Task: estimate the PBEsol result for NaBaCeBiO6 in F-43m, #216.
Answer: density 6.380 g/cm³, mean distance to the nearest neighbour 2.291 Å, lattice constant a 8.574 Å and mean distance from the Bi site to its 6 nearest neighbours 2.093 Å

Q: What does LDA (VWN) give for HfTiSi2 in Pmc21, #26 (ε_[100] = -1.2%, uniaxial)?
A: The density of states within about 0.2 eV of the Fermi level is 0.293 states/eV per atom.

Task: estimate the HSE06 result for Pb2SeTe in P3m1.
Answer: calculated band gap 1.31 eV
Experimentally, PbSe0.5Te0.5 (alloy, Fm-3m) has a band gap of 0.3 eV (300 K, optical gap).

Task: estimate the SevenNet-0 (machine-learned potential) result for Pb2ZrTiO6 in Pmm2, #25 (+4.5% biaxial strain parallel to (001), zero out-of-plane strain).
Answer: mean in-plane stress, positive in tension 8.841 GPa

Q: What does PBEsol give for MoSeO4 in P2/m, #10 (2.5 GPa)?
A: The longest distance from Se to its first shell of neighbours is 2.080 Å and the change in volume is -1.232 %.

Task: estimate the PBEsol result for TiC in Fm-3m (on the lattice of HfC) (remark: without LO-TO splitting).
Answer: highest zone-center phonon 324 cm⁻¹

Q: What does MACE-MPA-0 (machine-learned potential) give for zinc-blende GaN in F-43m (+0.75% biaxial strain in the (001) plane)?
A: The energy relative to the unstrained cell is 0.871 meV/atom and the mean in-plane stress, positive in tension is 1.590 GPa.

Task: estimate the PBEsol result for Hf2TiVO8 in Cm, #8 (under biaxial strain of -2% in the (100) plane).
Answer: magnetic moment 0.08 μB per atom

Task: estimate the PBEsol result for MnIrCoNi5 in Pmmm, #47 (remark: doubtful).
Answer: density of states within about 0.2 eV of the Fermi level 1.333 states/eV per atom

Q: What does PBE give for Sb in Pm-3m?
A: The lattice constant a is 3.103 Å, the density is 6.768 g/cm³, the mean distance to the nearest neighbour is 3.103 Å, the shortest distance from Sb to its first shell of neighbours is 3.103 Å and the longest distance from Sb to its first shell of neighbours is 3.103 Å.
Experiment gives it a = 3.16 Å (diffraction). Experiment gives Sb (grey, R-3m) a density of 6.69 g/cm³.

Q: What does PBEsol+D3(BJ) give for In4TeSe2S in P3m1, #156?
A: The volume is 27.9 Å³ per atom.

Q: What does PBE give for W3MoSe5Te3 in Pm, #6 (+1.8% shear, axes [010] and [001]) (remark: doubtful)?
A: The hole mass (harmonic mean over directions) is 0.622 m_e.

Q: What does PBEsol give for Al8AsP3Sb4 in R3m (at 3 GPa)?
A: The lattice constant a is 8.133 Å, the lattice constant c is 20.05 Å, the density is 3.776 g/cm³, the mean distance to the nearest neighbour is 2.429 Å, the shortest distance from P to its first shell of neighbours is 2.351 Å and the longest distance from P to its first shell of neighbours is 2.438 Å.

Task: estimate the r2SCAN result for t-ZrO2.
Answer: calculated band gap 4.57 eV
Measurements on ZrO2 (P42/nmc) find a band gap of 5.8 eV (tetragonal).

Task: estimate the PBEsol result for Fe3Co2Ni7 in P-4m2, #115 (+2.4% biaxial strain parallel to (001), zero out-of-plane strain).
Answer: magnetic moment 1.34 μB per atom

Q: What does PBEsol give for Y2RhZn in P4/mmm, #123 (under biaxial strain of -3% in the (001) plane) (remark: doubtful)?
A: The mean Fermi velocity is 3.448 10⁵ m/s.

Task: estimate the SevenNet-l3i5 (machine-learned potential) result for SiZrO4 in I-4m2, #119 (under biaxial strain of -1.2% in the (001) plane).
Answer: lowest optical phonon at the zone centre (negative if imaginary) 100.2 cm⁻¹

Q: What does r2SCAN give for RuCo2NiSi8 in Pmmm, #47?
A: The lattice constant a is 3.754 Å, the lattice constant b is 5.563 Å, the lattice constant c is 7.570 Å, the density is 5.276 g/cm³ and the mean distance to the nearest neighbour is 2.315 Å.

Q: What does HSE06 give for HfTiZr2O8 in P-42m, #111 (ε_[001] = +3%, uniaxial)?
A: The calculated smallest direct gap is 5.119 eV.

Task: estimate the PBE+D3(BJ) result for Nb4S3Se5 in P3m1, #156 (under biaxial strain of +3% in the (0001) plane) (remark: doubtful: the average over energy may be far from the value at the Fermi level itself, and can even change the other way).
Answer: density of states within about 0.4 eV of the Fermi level 0.739 states/eV per atom

Q: What does EAM (force field) give for Ni5CuAl6 in Cmmm, #65 (+2.4% shear, axes [001] and [100])?
A: The energy relative to the unstrained cell is 1.526 meV/atom and the shear stress is 1.523 GPa.

Task: estimate the HSE06@PBE result for NbCl4 in C2/m, #12 (1 GPa).
Answer: calculated smallest direct gap 1.926 eV

Q: What does SevenNet-0 (machine-learned potential) give for LaErPAs in R3m (+1.5% uniaxial strain along [0001])?
A: The volume is 25.8 Å³ per atom.

Q: What does MACE-MPA-0 (machine-learned potential) give for RuMnCoSi in F-43m, #216?
A: The bulk modulus is 211 GPa.